1. ordered In$_{0.25}$Ga$_{0.75}$Se$_{0.75}$S$_{0.25}$ [P3m1, No. 156], ε$_{biax}$ = +2% in the (0001) plane: rev-vdW-DF2 volume 25.9 Å3/atom
2. MnGeN2 [P3m1], +2% biaxial strain in the (0001) plane: SevenNet-0 (machine-learned potential) (remark: not the ground state) volume 12.5 Å3/atom
3. Pb$_4$S$_2$SnTe$_3$ [C2/m, No. 12], ε$_{biax}$ = +1% in the (001) plane: LDA volume 29.8 Å3/atom
4. dhcp Cu, +0.5% [11$\bar{2}$0] uniaxial strain: GFN1-xTB (tight binding) volume 14.0 Å3/atom [experiment: unstrained Cu (Fm-3m): volume 11.58 Å³/atom (diffraction)]